- Al1 Cu1 Hg2 S4 (space group I-4, tetragonal): HSE06 volume per atom 22.0 Å^3/atom
- As2 Mn1 O2 Sr2 Zn2 (space group I4/mmm, tetragonal): r²SCAN (remark: the magnetic order is undecided) maximum local magnetic moment 3.93 μB, μ_0M_s 0.36 T, magnitude of the spin polarisation of the Fermi-level density of states 36 %, min(E_non-FM) − EFM -4 meV per magnetic atom
- Ge3 W5 (space group I4/mcm, tetragonal): r²SCAN bulk elastic modulus 256 GPa
- ZnZr6N4 (space group Cmcm): r²SCAN total magnetic moment per atom 0.00 μB/atom
- O8 Si1 Sn3 (space group Immm, orthorhombic), temperature: 300, mass of: Si, mass: 72.6: Boltzmann equation in r²SCAN, with Si's mass set to 72.6 off-diagonal share of the phonon thermal conductivity at 300 K from r2SCAN Boltzmann transport with one atomic species assigned a different mass 2.29 %, four-phonon contribution to the total scattering rate of heat-carrying phonons at 300 K with one element's mass modified (BTE, r2SCAN) 6.9 %, mean free path above which phonons carry half of the heat at 300 K (Boltzmann transport equation, r²SCAN, altered mass for one element) 51.2 nm, BTE-calculated LTC along the a axis at 300 K using r2SCAN with one element assigned a different mass 25.52 W m⁻¹ K⁻¹, phonon thermal conductivity along the b axis at T = 300 K from r²SCAN Boltzmann transport calculations with the mass of one atomic species modified 14.84 W m⁻¹ K⁻¹, κL along c at 300 K (r2SCAN BTE, mass of one atomic species changed) 18.48 W m⁻¹ K⁻¹
- Pt1 Sb1 Se1 (space group P213, cubic), (100) face: r²SCAN workfunction 4.87 eV
- TlSe-type InTe: r²SCAN+rVV10 bulk elastic modulus 25 GPa; vs experiment: bulk modulus = 28.7 GPa (high-pressure diffraction)
- Ba3 Hf2 O7 (space group I4/mmm, tetragonal): r²SCAN0 theoretical band-gap energy 6.23 eV
- Ga2 Se2 Te1 (space group Cc, monoclinic): r²SCAN+rVV10 total magnetic moment per atom 0.00 μB/atom
- rhombohedral FeF3, gap: HSE06, wavelength: 589, thickness: 500: r²SCAN+rVV10 with independent particles and HSE06's gap, at long wavelengths independent-particle refractive index in the long-wavelength limit 1.63, long-wavelength birefringence in the independent-particle approximation 0.019; vs experiment: refractive index = 1.54 (rhombohedral, single crystal, at 525 nm)
- A15 Zr3Au, (211) face: r²SCAN workfunction 3.62 eV
- breyite (CaSiO3): r²SCAN volume per atom 12.5 Å^3/atom; vs experiment: volume = 12.18 Å³/atom (diffraction)
- Ca1 O4 U1 (space group R-3m, rhombohedral): HSE06 total magnetic moment per atom 0.00 μB/atom
- CaSO4 (space group P6222): r²SCAN+rVV10 largest eigenvalue of κ_lat (r2SCAN, phonon BTE, T = 300 K) 3.88 W m⁻¹ K⁻¹
- ilmenite CdSnO3 (space group R-3, rhombohedral): HSE06 highest Γ-point phonon frequency without LO–TO splitting (HSE06) 634 cm^-1, Raman scattering efficiency of the strongest peak above 50 cm⁻¹ (HSE06) 101.7 10⁻⁹ per cm and steradian, sum of HSE06 scattering efficiencies of all Raman peaks above 50 cm⁻¹ excluding longitudinal optical phonons 212.0 10⁻⁹ per cm and steradian, strongest-peak-to-total Raman area ratio A_peak/A_total (HSE06) 48 %, HSE06 Raman shift of the most intense line 634 cm^-1
- orthorhombic Co2Si: r²SCAN width of the spectral range with hyperbolic behavior 0.00 eV, C* 5, lightness in CIE L*a*b* colour space 79, a* (CIE 1976 L*a*b*) 0.00, b* color value (+ yellow, − blue) 5, minimum ħω_p over polarizations 2.67 eV
- Au4 In3 Pb3 (space group P3m1, trigonal): r²SCAN formation energy from the elements -0.19 eV atom⁻¹
- CaCd(CO3)2 (space group R-3): r²SCAN calculated density 3.81 g/cm³, formation energy ΔEcp relative to the most competing phases 0 meV atom⁻¹, cohesive energy 5.51 eV atom⁻¹
- Li3LuP2 (space group P-3m1): r²SCAN formation energy from the elements -1.12 eV atom⁻¹
- Cu1 Ge1 Sr1 (space group P-6m2, hexagonal): r²SCAN, from the Fermi surface mean plasma frequency 4.73 eV
- CdInSbTe (space group Pmn21), temperature: 600, bands: hse06, carriers: electrons, doping: 19: r²SCAN's bands fitted to HSE06's (with spin-orbit coupling) band-gap energy of the bands employed, from HSE06 with spin-orbit coupling (SOC) 0.65 eV
- ZnMnTi2O6 (space group R3): r²SCAN+U calculated density 4.92 g/cm³, formation energy ΔEcp relative to the most competing phases 41 meV atom⁻¹
- Bi1 S3 Sb1 (space group Pnma, orthorhombic): AMSET (on r²SCAN's bands) electron mobility (μe) in the PD 47.5 cm²/(V s), μh (photodiode) 6.6 cm²/(V s)
- Ba3 O9 Y4 (space group R3, rhombohedral), wavelength: 355, thickness: 2000, diameter: 50, bias: 3, gap: HSE06, bands: semilocal: HSE06, with r²SCAN's spin-orbit correction theoretical photodiode band gap 5.12 eV